Simulation summary

Compound & Space group & Case & Theory & Remark & Result & measured \\
\hline
orthorhombic W2CrV3 & Amm2, no. 38 & - & RPA@r2SCAN & - & enthalpy of mixing ΔH_mix from the I4/mmm end members V2W and Cr2W -61.67 meV/atom & - \\
monoclinic CuF3 & C2/m, no. 12 & -0.8% (001) biaxial strain & HSE06+D3(BJ) & - & calculated bandgap energy 3.74 eV & - \\
rhombohedral AlSc2In2N5 & R3m, no. 160 & - & r2SCAN meta-GGA & - & average volume per atom 11.3 A^3/atom & - \\
AuIn2 & Fm-3m & - & DFT (PBEsol) & - & average volume per atom 23.3 A^3/atom & volume = 22.91 Å³/atom (diffraction) \\
rhombohedral MoWTaAs3 & R3, no. 146 & - & r2SCAN meta-GGA & without LO-TO splitting & highest optical phonon frequency at Γ 272 cm⁻¹ & - \\
gittinsite (ZrCaSi2O7) & - & - & r2SCAN meta-GGA & - & lowest zone-center optical phonon frequency (negative if imaginary) 82.77 cm⁻¹; ⟨ε_∞⟩ 3.171; zero-frequency electronic refractive index (directional average) 1.781 & refractive index = 1.736 (gittinsite, at 589 nm) \\
monoclinic V2GaAlO8 & Cm, no. 8 & - & DFT (PBEsol) & - & average volume per atom 11.0 A^3/atom & - \\
FeSi-type RuSi & - & (001)-plane biaxial strain: +2.25%, cell clamped out of plane & DFT (PBEsol) & - & energy difference ΔE with respect to the unstrained lattice 18.99 meV/atom; mean in-plane stress σ_∥ (positive = tensile) 9.932 GPa & - \\